Simulation summary

We ran r²SCAN on TaCrFe4 (P-3m1) and found that its resistivity–mean free path product along the worst axis is 20.8 ×10⁻¹⁶ Ω m² and its transport spin polarisation is 26 %.
We ran r²SCAN+rVV10 on Cs3Sc3ZrS8 (R-3m) and found that its energy above the convex hull is 10 meV atom⁻¹, its crystal binding energy relative to isolated atoms is 5.05 eV/atom and its D_calc is 3.65 g/cc.
When FeF3 (Pm-3m) is calculated with r²SCAN+U, the mean atomic spin moment of iron including its induced spin density is 5 Bohr magnetons.
We ran r²SCAN on CaLaIrO6 (P-31c) and found that its average QTAIM charge of Ca is 1.59 e, its average QTAIM charge of La is 2.26 e, its average QTAIM charge of Ir is 2.46 e and its average QTAIM charge of O is -1.05 e.
We ran r²SCAN shifted to the HSE06 gap + SOC on Cs3K2NpO6 (C2/m) and found that its energy at which direct absorption first reaches 1 per micrometre is 3.44 eV, its calculated absorption onset energy minus bandgap is 0.49 eV, its energy at which direct absorption first reaches 10 per micrometre is 4.61 eV, its direct contribution to the absorption coefficient at 589 nm is 0.00 per μm and its maximum theoretical PV efficiency for a 0.5-micrometer-thick absorber (direct absorption only) is 2.4 %.
Experiment gives MnF3 (C2/c) a volume of 12.55 Å³/atom (diffraction). We ran r²SCAN+U on MnF3 (Pm-3m) and found that its mean atomic volume is 14 A^3/atom.
When NaSrI2Br (P21/m) is calculated with r²SCAN shifted to the HSE06 gap + SOC, the energy at which direct absorption first reaches 1 per micrometre is 4.71 eV, the calculated absorption onset energy minus bandgap is 0.19 eV, the energy at which direct absorption first reaches 10 per micrometre is 5.45 eV, the direct contribution to the absorption coefficient at 589 nm is 0.00 per μm and the maximum theoretical PV efficiency for a 0.5-micrometer-thick absorber (direct absorption only) is 0.0 %.
We ran r²SCAN on ScTiCu4Ga2 (P4/mmm) and found that its zz component of the Sc electric-field-gradient tensor in its principal axis system is -0.01 ×10²¹ V/m², its zz component of the Ti electric-field-gradient tensor in its principal axis system is -0.06 ×10²¹ V/m², its titanium electric field gradient (EFG) asymmetry parameter is 0.00, its magnitude of the Ti quadrupole coupling constant is 0.337 MHz, its maximum titanium nuclear quadrupole resonance (NQR) frequency is 0.072 MHz and its zz component of the Cu electric-field-gradient tensor in its principal axis system is 0.29 ×10²¹ V/m².